DFT results

| formula | symmetry | system | functional | remark | result | observed |
|---|---|---|---|---|---|---|
| chalcopyrite AuInSe$_2$ | - | - | WC | doubtful: it includes the strain energy of another functional's geometry | energy of formation -0.25 eV per atom | - |
| CaTiCl$_5$ | C2/c | - | HISS | - | calculated band gap 4.16 eV | - |
| Ru2CoAl4 | P4/mmm | - | MACE-MPA-0 (machine-learned potential) | - | lowest optical phonon at the zone centre (negative if imaginary) 105.6 cm⁻¹ | - |
| ordered GaP$_{0.5}$As$_{0.5}$ | P$\bar{4}$m2 | same cell size and shape as In$_2$PAs | PET-OMAD-S+D3(BJ) (machine-learned potential) | - | lowest optical phonon at the zone centre (negative if imaginary) 93.71 cm⁻¹ | - |
| ordered Ta$_{0.75}$Nb$_{0.25}$Co$_2$Ga | Pm$\bar{3}$m | AFM, alternating (111) planes | MS-B86bl | - | net moment 0.00 μB per atom | - |
| ScGeSbSe$_4$ | R3m | -0.8% isotropic strain within the (0001) plane | LDA | - | volume 23.1 Å³ per atom | - |
| CuMnGaS$_3$ | P1 | moments alternating up-down-up-down | PBEsol | - | net moment 0.00 μB per atom | - |
| ordered ZnSnSe$_{1.5}$Te$_{0.5}$ | P4mm | - | r2SCAN | - | volume 24.8 Å³ per atom | - |
| Lu6O3N2 | C2/m | -1.5% biaxial strain in the (100) plane | PBEsol | - | volume 13.7 Å³ per atom | - |
| Mg2GeO4 | Fd-3m | - | r2SCAN | - | volume 10.0 Å³ per atom | volume 10.01 Å³/atom (diffraction) |
| Fe$_5$Pt$_4$Ni | P4/mmm | - | HSE06 | - | density of states within about 0.2 eV of the Fermi level 0.358 states/eV per atom; spin polarisation near the Fermi level -43.40 %; largest spin moment on one atom 3.534 μB | - |
| ordered Cd$_{0.8}$Zn$_{0.2}$S | R3m | +0.8% isotropic strain within the (0001) plane | r2SCAN | - | lattice constant a 4.114 Å; lattice constant c 50.07 Å; density 4.584 g/cm³; mean distance to the nearest neighbour 2.487 Å; shortest distance from Cd to its first shell of neighbours 2.533 Å; longest distance from Cd to its first shell of neighbours 2.548 Å | - |